{"formula": "NiCo4", "sg": "I4/mmm", "xc": "DFT (PBEsol)", "net magnetic moment μ [μB/atom]": 1.41}
{"formula": "Sr2CaAl9", "sg": "R-3m", "case": "Y substituting for Sr, 1 in 8", "xc": "HSE06 hybrid DFT", "electronic density of states near the Fermi level (within about 0.4 eV) [states/eV per atom]": 0.349}
{"formula": "La4GaSb", "sg": "C2/c", "xc": "DFT (PBEsol)", "Debye temperature from elastic constants [K]": 188.8}
{"formula": "VNi2Al3", "sg": "P4/mmm", "xc": "optB86b-vdW", "calculated bandgap [eV]": 0.00}
{"formula": "In8As3Sb5", "sg": "Cm", "xc": "r2SCAN meta-GGA", "a [angstrom]": 7.826, "b [angstrom]": 4.521, "lattice constant c [angstrom]": 29.67}
{"formula": "FeCoAl2", "case": "film with its surfaces parallel to the (110) planes, roughly 8 angstroms thick", "xc": "r2SCAN meta-GGA", "remark": "doubtful", "E_vac − EF [eV]": 4.66}
{"formula": "AuCuSn3", "sg": "P-1", "xc": "DFT (PBEsol)", "calculated bandgap [eV]": 0.00}
{"formula": "Ga2Al3InN6", "sg": "P1", "xc": "G0W0+BSE", "R(589 nm) [%]": 15.20, "refractive index at 589 nm": 2.278}
{"formula": "Heusler HfPd2Al (110) surface", "sg": "Fm-3m", "case": "9.0 Å thick", "xc": "PET-OMAD-S (machine-learned potential)", "specific surface energy [J/m2]": 1.50}
{"formula": "MgY2Ag (110) surface", "sg": "P4/mmm", "case": "13.0 Å thick", "xc": "HISS", "remark": "doubtful: it includes the strain energy of another functional's geometry", "specific surface energy [J/m2]": 1.08}
{"formula": "Ga8Te3S5", "sg": "P1", "case": "substitutional phosphorus impurity at the sulfur site (site 4 of 5), 1 out of 10", "xc": "r2SCAN+D3(BJ)", "remark": "doubtful", "net spin magnetic moment per cell [μ_B]": 0.333, "largest single-site spin moment (m_max) [μ_B]": 0.059}
{"formula": "LaAuS2", "sg": "Pc", "case": "neutral vacancy on the sulfur sublattice (next to 2 Au), relative to the pure elements, supercell of 32 atoms", "xc": "DFT-LDA", "remark": "doubtful: it includes the strain energy of another functional's geometry", "defect formation enthalpy ΔHf [eV]": 2.67}
{"formula": "SiBiTe3", "sg": "R-3", "case": "nanosheet, 1-layer slab", "xc": "DFT-LDA", "calculated bandgap [eV]": 1.34, "observed": "bulk SiBiTe3 (R-3): band gap = 0.25 eV (infrared absorption edge)"}
{"formula": "WMoPt4", "case": "film with its surfaces parallel to the (110) planes, ~8 Å thick, outermost Mo replaced by Fe", "xc": "DFT (PBEsol)", "net magnetic moment μ [μB/atom]": 0.26}
{"formula": "CoAl4", "sg": "I4/mmm", "case": "neutral vacancy on the aluminum sublattice (13-fold site), 25 atoms per supercell", "xc": "r2SCAN meta-GGA", "electronic density of states near the Fermi level (within about 0.4 eV) [states/eV per atom]": 0.398}
{"formula": "MgZnGe3O8", "sg": "Cm", "xc": "LAK", "remark": "doubtful: it includes the strain energy of another functional's geometry", "formation energy [eV per atom]": -2.03}